Simulation summary

At the DFT (r2SCAN) level, CoSc2IO8 (space group Cmmm) shows a number of 2p electrons per oxygen atom in filled states of 5.0 and an oxygen 2p band centre (filled states only, valence band top at zero) of -2.78 eV.
According to DFT (r2SCAN), triclinic KAuI₄O₁₂ (space group P1) has an elastic modulus c44 of 23.8 GPa, an elastic modulus c55 of 9.8 GPa, an elastic modulus c66 of 11.6 GPa, an elastic modulus c14 of 0.2 GPa, an elastic modulus c15 of 0.1 GPa and an elastic modulus c16 of 1.5 GPa.
According to r²SCAN+U, triclinic Ni₂CaO₄ (space group P1̄) has a magnetic moment of 0.0 μ_B/atom.
According to DFT (r2SCAN), the 237Np Mössbauer spectrum of monoclinic NpMg₂Na₃O₆ (space group C2/m) has an isomer shift at Np nuclei (NpAl₂ standard) of -39 mm/s.
At the r²SCAN+rVV10 level, C18H28Cl4N4O10S2Zn (space group P-1) shows an abs(CQ) for S of 4.86 MHz and a highest-frequency S NQR line of 2.72 MHz.
According to r²SCAN+rVV10, triclinic C₁₁H₁₀BrF₃N₂O₃S (space group P1̄) has a mean net atomic charge of F from Bader analysis of -0.68 e.
According to hybrid DFT (HSE06), CaHPO4 (space group P1) has a computed Eg^dir of 7.38 eV and a computed band gap including spin-orbit coupling of 7.38 eV.
At the DFT (r2SCAN) level, hexagonal Au₃Pd₂Sr (space group P6/mmm) (remark: metallic, and in good metals electrons carry most of the heat) shows a B/G of 2.58, a longitudinal speed of sound of 3.76 km/s, a transverse sound velocity of 1.90 km/s, a mean sound velocity vm of 2.13 km/s, a T_Debye of 233 K and a minimum lattice thermal conductivity of 0.57 W/m·K.
According to DFT (r2SCAN), monoclinic Mg₅Sc₇ (space group Cm) (remark: metallic, and in good metals electrons carry most of the heat) has a B/G of 1.88, a longitudinal speed of sound of 5.75 km/s, a transverse sound velocity of 3.21 km/s, a mean sound velocity vm of 3.57 km/s, a T_Debye of 368 K and a minimum lattice thermal conductivity of 0.81 W/m·K.
According to DFT (r2SCAN), orthorhombic RhSe₂ (space group Pnnm) has a Re(ε) at 633 nm of 13 and an Im(ε) at 633 nm of 12.
At the r²SCAN+rVV10 level, C13H8ClF2NO (space group P-1) shows an abs(CQ) for N of 3.43 MHz, a highest-frequency N NQR line of 2.89 MHz, a Vzz(Cl) of 36.4 ×10²¹ V/m², an electric field gradient asymmetry η at the chlorine nucleus of 0.13, an abs(CQ) for Cl of 71.8 MHz and a highest-frequency Cl NQR line of 36.0 MHz.
According to r²SCAN+rVV10, CCl4 (space group P21/c) has a B/G of 1.64, a longitudinal speed of sound of 2.71 km/s, a transverse sound velocity of 1.57 km/s, a mean sound velocity vm of 1.74 km/s, a T_Debye of 180 K and a minimum lattice thermal conductivity of 0.39 W/m·K. In the lab, CCl4 (C2/c) shows a Debye temperature of 175 K (counting all five atoms of each molecule, from the heat capacity's T³ term, on a sample frozen in place).
According to r²SCAN+rVV10, monoclinic SbF₅ (space group C2/c) has a Vzz(Sb) of 33.3 ×10²¹ V/m², an electric field gradient asymmetry η at the antimony nucleus of 0.01, an abs(CQ) for Sb of 438 MHz and a highest-frequency Sb NQR line of 131 MHz.
According to DFT (r2SCAN), trigonal Rh₂LaO₆ (space group P3̄1m) has an energy above the hull (EAH) of 62 meV atom⁻¹, an E_coh per atom of 5.18 eV per atom and a ρ of 6.10 g cm⁻³.
At the r²SCAN+rVV10 level, monoclinic Au₂Cs₆BrCl₃ (space group C2/m) shows a formation energy of -1.6 eV per atom.
According to DFT (r2SCAN), Sc2NiPt (space group P4/mmm) has an unscreened Drude plasma energy of 6.48 eV, a minimum unscreened ħω_p over polarizations of 6.30 eV, a lowest plasmon excitation energy of 12.93 eV, a plasmonic quality factor −ε1/ε2 at 633 nm of 0.34, a percentage of solar radiation absorbed by an opaque slab of 39 % and a T_vis of a 10 nm film of 48 %.
According to DFT (r2SCAN), rhombohedral Pd₄MgSrSb₂ (space group R3̄m) has a mean net atomic charge of Sr from Bader analysis of 1.43 e, a mean net atomic charge of Mg from Bader analysis of 1.61 e, a mean net atomic charge of Pd from Bader analysis of -0.76 e and a mean net atomic charge of Sb from Bader analysis of -0.01 e.
At the DFT (r2SCAN) level, tetragonal InCuPd₄P (space group P4/mmm) shows a bulk modulus K of 163 GPa.
At the r²SCAN+rVV10 level, monoclinic PtRhLa₄Br₂ (space group P2/m) shows a volume-normalised absorption cross-section of a small spherical particle in water over 400–700 nm of 18 μm²/μm³ and a volume-normalised absorption cross-section of a small spherical particle in water over 700–1350 nm of 9.4 μm²/μm³.
At the DFT (r2SCAN) level, orthorhombic RhRb₃O₃ (space group Cmcm) shows a volume per atom of 22 Å³ per atom.
According to DFT (r2SCAN), orthorhombic AuPt₆Mg₅ (space group Immm) has a volume-normalised absorption cross-section of a small spherical particle in water over 400–700 nm of 20 μm²/μm³ and a volume-normalised absorption cross-section of a small spherical particle in water over 700–1350 nm of 5.6 μm²/μm³.
According to r²SCAN+rVV10, Sr2ZnAl (space group R3m) has an interband ε2 at 0.5 eV of 44, an interband ε2 at 0.75 eV of 38, an interband ε2 at 1 eV of 25, an interband ε2 at 1.25 eV of 15, an interband ε2 at 1.5 eV of 17 and an interband ε2 at 2 eV of 7.9.
At the hybrid DFT (HSE06) level, monoclinic PuUNa₂Br₈ (space group P2/m) shows a largest magnitude of the magnetisation integrated over one Pu-centred atomic sphere of 4.79 μB and a largest magnitude of the magnetisation integrated over one U-centred atomic sphere of 2.77 μB.
At the DFT (r2SCAN) level, SrBi2HfO6 (space group R3) shows a volume per atom of 16 Å³ per atom.